DFT results

According to hybrid DFT (HSE06), Sc2Se in P63/mmc (remark: doubtful: it includes the strain energy of another functional's geometry) has a heat of formation of -1.11 eV per atom.
At the r2SCAN+D3(BJ)+SOC level, Zn₂HgCdTe₄ in P4̄2m shows a heat of formation of -0.43 eV per atom.
At the hybrid DFT (HSE06) level, BaPd2Pt2Ag in Imm2 shows a calculated bandgap energy of 0.00 eV.
At the PBEsol on HSE06 bands with spin–orbit coupling level, wurtzite InP in P6₃mc shows a basal-plane hole mobility at 300 K of 152.8 cm2/V·s, a mobility of holes in the c direction at 300 K of 101.0 cm2/V·s, a hole mobility at 300 K averaged over directions in the strained plane of 126.9 cm2/V·s and a μh,⊥ (⊥ to strained plane, T = 300 K) of 152.8 cm2/V·s. In the lab, InP (F-43m) shows a hole mobility of 150 cm²/(V s) (low-field) and a hole mobility of 150 cm²/(V s) (295 K).
According to rVV10, As₄O₅ in P2₁/m has a cell volume per atom of 17.4 Å3/atom.
At the DFT-LDA level, Pd₄GeSi in P4/mmm shows an electronic DOS in a window of about ±0.2 eV centered on the Fermi energy of 0.295 states/eV per atom.
According to r2SCAN+rVV10, CoReB₂ in Amm2 has an electronic DOS in a window of about ±0.2 eV centered on the Fermi energy of 0.519 states/eV per atom and a mean Fermi speed of 3.009 10⁵ m/s.
At the DFT (PBEsol) level, Zn₂AgCuRb₂Se₄ in C2/m shows a cell volume per atom of 25.9 Å3/atom.
According to r2SCAN+D4, BeLiAs in P6₃mc has a cell volume per atom of 13.3 Å3/atom. In experiments on BeLiAs (P4/nmm), the volume is 14.57 Å³/atom (diffraction).
According to r2SCAN+SOC, Ti₂InC in R3m (on the lattice of MgTi2C) has an electronic DOS in a window of about ±0.2 eV centered on the Fermi energy of 0.355 states/eV per atom and a mean Fermi speed of 4.021 10⁵ m/s.
At the DFT-LDA level, Ga₃Ag₄Y₂Si in Amm2 (remark: doubtful: it includes the strain energy of another functional's geometry) shows a mixing energy relative to YAg₂Si₂ and YAg₂Ga₂ in the I4/mmm structure of -6.736 meV per atom.
At the DFT (PBEsol) level, InS in Pnnm shows a direction-averaged lattice contribution to the thermal conductivity at 300 K of 4.282 W m⁻¹ K⁻¹ and an average lattice thermal conductivity of the isotopically pure crystal at 300 K of 4.291 W m⁻¹ K⁻¹.
At the hybrid DFT (HSE06) level, MgSe₂ in Pnnm shows a calculated bandgap energy of 2.08 eV.
According to PBEsol+D3(BJ), KRb₂CsH₄ in P4/mmm (-4.5% biaxial strain in the (001) plane) (remark: without LO-TO splitting) has an ω_max(Γ) of 828 1/cm.
According to PBEsol0+SOC, In₂Cu₂STe₃ in C2 has a cell volume per atom of 27.0 Å3/atom.
According to DFT (PBEsol), CoFeVGe in F4̄3m (on the lattice of VFeCoSi) (remark: without LO-TO splitting) has an ω_max(Γ) of 272 1/cm.